Simulation summary

When Sn2In2AuSb (space group R3m) (+2.4% biaxial strain in the (0001) plane) is calculated with rev-vdW-DF2, the computed band gap is 0.00 eV.
When GaAlN2 (space group P3m1) (P3m1 order with 50% unlike pairs) is calculated with HSE, the computed band gap is 4.23 eV.
We ran HSE06@PBE on ferroelectric lithium niobate (space group R3c) and found that its computed band gap is 5.46 eV. As measured, LiNbO3 (R3c) has an optical gap of 3.94 eV (ferroelectric, congruent, UV-VIS absorption).
When FeB-type YNi (space group Pnma) is calculated with rSCAN, the computed band gap is 0.00 eV.
We ran GGA-PBE on CoW6Mo (space group P-6m2) and found that its computed band gap is 0.00 eV.
When a 2D form of GeBi2Se2Te2 is calculated with r²SCAN, the computed band gap is 0.56 eV.
We ran BLYP on Mn2SeTe (space group P-6m2) (+1% biaxial strain in the (11-20) plane) and found that its computed band gap is 0.00 eV. Experimentally, Mn2SeTe (alloy, P63mc) has a band gap of 2.7 eV (film, UV-visible optical transmission).
When AlBNAs (space group R3m) is calculated with r²SCAN+D3(BJ), the computed band gap is 0.56 eV.
We ran GGA-PBE on ZrSi3O8 (space group C2) and found that its computed band gap is 5.24 eV.
We ran BLYP on Co3Fe (space group Cmmm) (+2.25% uniaxial strain along [001], other dimensions held) and found that its computed band gap is 0.00 eV.
When ordered W0.6Mo0.4 (space group C2/m) (-1.6% biaxial strain in the (001) plane) is calculated with LAK, the computed band gap is 0.00 eV.
When IrRhPt6 (space group P-6m2) (-3.6% biaxial strain in the (0001) plane, other dimensions held) is calculated with r²SCAN+D3(BJ)+SOC, the computed band gap is 0.00 eV.
We ran SCAN on TiO2 (space group P21/c) (on the lattice of HfO2) and found that its computed band gap is 2.92 eV. In experiments on unstrained TiO2 (anatase, I41/amd), the band gap is 3.29 eV.
When rhombohedral sodium niobate (space group R3c) is calculated with GLLB-SC, the computed band gap is 5.04 eV. In the lab, NaNbO3 (Pbcm) shows a band gap of 3.4 eV (approximate typical value).
When tetragonal perovskite barium titanate (-0.8% biaxial strain in the (110) plane) is calculated with r²SCAN, the computed band gap is 2.24 eV. Experiment gives unstrained BaTiO3 (P4mm) a band gap of 3.4 eV (bulk).
When zinc telluride is calculated with r²SCAN, the computed band gap is 1.79 eV. When it is measured, the band gap is 2.26 eV (bulk).
We ran GGA-PBEsol on Hg2BaAs2 (space group I4/mmm) (+2.4% uniaxial strain along [110]) and found that its computed band gap is 0.00 eV.
We ran PBEsol0 on ordered MoSe1.5Te0.5 (space group P3m1) (+1.6% biaxial strain in the (0001) plane, other dimensions held) and found that its computed band gap is 1.64 eV. When MoSe1.5Te0.5 (alloy, P63/mmc) is measured, the optical gap is 1.42 eV (1 layer, photoluminescence peak).
When HfS2 (space group P42/nmc) is calculated with HSE06@PBE, the computed band gap is 1.52 eV. Experimentally, HfS2 (C6) has a band gap of 1.96 eV (indirect).
When 2H-copper indium oxide is calculated with GW (G0W0 from PBE), the computed band gap is 1.29 eV.
We ran PBE0 on tetragonal strontium titanate and found that its computed band gap is 4.17 eV. In the lab, SrTiO3 (I4/mcm) shows a band gap of 3.26 eV (perovskite, single crystal, 3 K, optical absorption).
We ran GGA-PBEsol on TlO4I (space group F-43m) and found that its computed band gap is 2.63 eV.
When 3R-tungsten disulfide (space group R3m) (+2% uniaxial strain along [0001], other dimensions held) is calculated with r²SCAN+D3(BJ), the computed band gap is 1.25 eV. When unstrained WS2 (3R, R3m) is measured, the optical gap is 2.07 eV.
We ran HSE on InAgCl4 (space group C2/m) (+0.75% biaxial strain in the (100) plane) and found that its computed band gap is 2.67 eV.
We ran r²SCAN on Sn2GePb5 (space group P3m1) (-0.75% uniaxial strain along [0001]) and found that its computed band gap is 0.00 eV.
When ordered Ga0.125Al0.875N (space group P3m1) is calculated with MS2, the computed band gap is 3.55 eV.
When rutile germanium dioxide (space group P42/mnm) (started as rutile) is calculated with r²SCAN, the computed band gap is 1.77 eV. Experiment gives it a band gap of 4.68 eV (rutile, 10 K, optical absorption).
When YSeH (space group P-6m2) (+1.5% biaxial strain in the (0001) plane, other dimensions held) is calculated with PBE0@PBE, the computed band gap is 2.81 eV.
We ran LDA on WTiO5 (space group I4mm) and found that its computed band gap is 0.63 eV.
When Pb5Sn2S5Se2 (space group R3m) (+3% biaxial strain in the (10-10) plane, other dimensions held) is calculated with LDA, the computed band gap is 0.17 eV.
When Cu3AgO2 (space group R-3m) (at 16 GPa) is calculated with B3LYP, the computed band gap is 2.21 eV.
We ran rev-vdW-DF2 on WMoSb2Cl2 (space group P-6m2) and found that its computed band gap is 0.00 eV.